## LiCoOsO4 (#91)
PBE+U results
energy of formation: -1.60 eV/atom

## TaVN2 (#38)
MACE-MPA-0 (machine-learned potential) results
remark: without LO-TO splitting
top optical phonon: 511 cm-1

## cubic CsPbBr3 (Pm-3m)
PBEsol results
remark: without LO-TO splitting
top optical phonon: 94 cm-1

## Ga7AlN8 (#156), biaxial ε_∥ = -1%, (0001) plane
PBE results
computed smallest direct gap: 2.128 eV

## Ge3Si (#156), biaxial ε_∥ = +0.75%, (0001) plane
PET-OMat-S (machine-learned potential) results
energy relative to the unstrained cell: 1.263 meV/atom
mean in-plane stress, positive in tension: 1.163 GPa

## GeSe2 (#72)
PBE+D3 results
remark: doubtful
hole mass (harmonic mean over directions): 1.406 m_e

## Pb3SnO4 (#6), biaxial ε_∥ = +2%, (001) plane
HSE06@PBE results
computed band gap: 2.43 eV

## GeSi (#225)
LDA results
density of states within about 0.2 eV of the Fermi level: 0.423 states/eV per atom
mean Fermi velocity: 14.09 10⁵ m/s
shear modulus (Hill average): 32.55 GPa
Young's modulus (Hill average): 87.52 GPa
elastic constant C11: 192.8 GPa
elastic constant C12: 44.25 GPa

## Ge2InGaTe5 (P3m1), +1% biaxial strain in the (0001) plane
rev-vdW-DF2 results
strain normal to the (0001) plane: -1.199 %

## HfSe3, two-dimensional crystal, lattice fixed to that of HfTe3
PBEsol results
ionization energy: 5.31 eV

## wurtzite MgS
PBEsol results
volume: 22.5 Å³/atom
observed: MgS (Fm-3m): volume = 17.61 Å³/atom (diffraction)

## 51R-SiC (R3m)
r2SCAN results
lattice constant a: 3.078 Å
lattice constant c: 128.4 Å
density: 3.222 g/cm³
mean distance to the nearest neighbour: 1.885 Å
shortest distance from Si to another atom: 1.884 Å
observed: a = 3.073 Å (51R(1), hexagonal axes), density = 3.218 g/cm³ (51R, 300 K)

## Pb2HfTiO6 (#99)
PBE results
hole mass (harmonic mean over directions): 0.514 m_e

## Ti2NbN3 (#164)
PBEsol results
density of states within about 0.2 eV of the Fermi level: 0.469 states/eV per atom

## MgPbO2, two-dimensional crystal
rSCAN results
remark: doubtful
ionization energy: 4.65 eV

## ZrSnS4 (#10), at a pressure of 1.5 GPa
LDA results
lowest optical phonon at the zone centre (negative if imaginary): 48.52 cm⁻¹

## CuFeV4O12 (P-1), -1% uniaxial strain along [100]
LDA results
net moment: 0.28 μB/atom

## Sc2GaAlSe6 (#8)
PBEsol results
energy of formation: -1.10 eV/atom

## HfTaNb4N6 (P3m1)
MACE-MPA-0 (machine-learned potential) results
energy of formation: -1.14 eV/atom

## NaHgSc2Te4 (P4/mmm)
PET-OMAD-S (machine-learned potential) results
elastic constant C44: 13.64 GPa
Poisson's ratio (Hill average): 0.320
longitudinal speed of sound in a polycrystal: 3.624 km/s
transverse speed of sound in a polycrystal: 1.865 km/s
elastic Debye temperature: 208.8 K

## VWO5 (#107), at a pressure of 4.5 GPa
SevenNet-l3i5 (machine-learned potential) results
volume: 16.8 Å³/atom

## Ba8NBi4F (#12)
AM05 results
remark: doubtful
hole mass (harmonic mean over directions): 0.550 m_e

## Ag2CaNI (#123), lattice fixed to that of Na2CaNI
PBE results
density of states at the Fermi level: 0.081 states/eV per atom

## Ta2Ti2CN (#6), lattice fixed to that of Hf2Ti2CN
PBE results
mean distance to the nearest neighbour: 2.168 Å
mean distance from the Ta site to its 3 nearest neighbours: 2.219 Å

## GeSi5 (Pmma), -2.4% uniaxial strain along [010], other dimensions held
GFN1-xTB (tight binding) results
remark: doubtful: the gap is so narrow that the bands may be inverted
hole mass (harmonic mean over directions): 0.279 m_e

## GeZr2O6 (#21)
rigid-ion Morse (force field) results
shear modulus (Hill average): 7.88 GPa
Young's modulus (Hill average): 22.94 GPa

## CuPt-ordered InGaP2 (R3m), +3% biaxial strain in the (0001) plane
GLLB-SC results
mean electron mass: 0.12 m_e
observed: InGaP2 (partially ordered, R3m): electron mass = 0.08 m_e (film, from linear shift of interface free-electron to acceptor line in GaAs/InGaP2 heterostructure, magneto-photoluminescence)

## Hf2Rh (#140)
PET-OMAD-S (machine-learned potential) results
volume: 18.8 Å³/atom

## Al2GaP2As (#156)
PBEsol results
computed band gap: 1.09 eV

## Mg2SSe (#115)
LDA results
remark: doubtful: the pseudopotential, basis or grid may have caused an error; without LO-TO splitting
top optical phonon: 394 cm-1

## LaCu2 (P6/mmm), -1% biaxial strain in the (11-20) plane
PET-OMat-S (machine-learned potential) results
energy relative to the unstrained cell: 0.874 meV/atom
mean in-plane stress, positive in tension: -0.634 GPa

## Hf2ZrNb2N5 (#71)
PBE results
density of states within about 0.2 eV of the Fermi level: 0.440 states/eV per atom